First-principles data

Pb₂HgHf₆ (space group P6̄2m, No. 189) was studied in r2SCAN meta-GGA, where its density equals 13.86 g/cm³, its mean distance to the nearest neighbour equals 2.910 Å, its lattice constant a equals 7.843 Å, its lattice constant c equals 3.791 Å and its mean distance from Pb to its 9 nearest neighbours equals 3.025 Å.

Within r2SCAN meta-GGA, CaAgF4 (space group I4/mcm) is found to have a lattice constant a of 5.509 Å, a lattice constant c of 10.87 Å, a density of 4.508 g/cm³, a mean distance to the nearest neighbour of 2.145 Å and a mean distance from Ca to its 8 nearest neighbours of 2.358 Å. As measured, CaAgF4 (I4/mcm) has a = 5.49 Å (powder, Guinier X-ray photographs).

Within r2SCAN meta-GGA, Al substituting for B in Ba2BO3Br (space group P-3m1) (1 in 6) is found to have a lattice constant a of 5.605 Å, a lattice constant c of 10.99 Å, a mean distance from the doped site to its 3 nearest neighbours of 1.687 Å and a change in volume per atom of 2.132 %.

a (001)-oriented InAg₂ surface (space group Cmcm, No. 63) (12.0 Å slab) was studied in HSE06 hybrid DFT (remark: doubtful: it includes the strain energy of another functional's geometry), where its surface energy equals 0.58 J/m2.

a (010)-oriented TaAs₂ surface (space group C2/m, No. 12) (6.7 Å slab) was studied in r2SCAN meta-GGA (remark: doubtful), where its work function equals 4.70 eV.

AlNi₄La₂P₃ (space group P4̄m2, No. 115) was studied in MS-B86bl, where its density of states within about 0.4 eV of the Fermi level equals 0.548 states/eV per atom.

Within HSE06+D3(BJ), N incorporated on the S sublattice (site 1 of 6) in W₂TaS₆ (space group Cm, No. 8) (substituted fraction x = 1/30) is found to have a substitution energy of 2.24 eV.

A neutral native Se interstitial in W₃TaSe₅Te₃ (space group P3m1, No. 156) (48-atom cell, μi = μi(pure element)) was studied in HSE06 hybrid DFT (remark: doubtful: it includes the strain energy of another functional's geometry), where its defect formation energy equals 3.40 eV.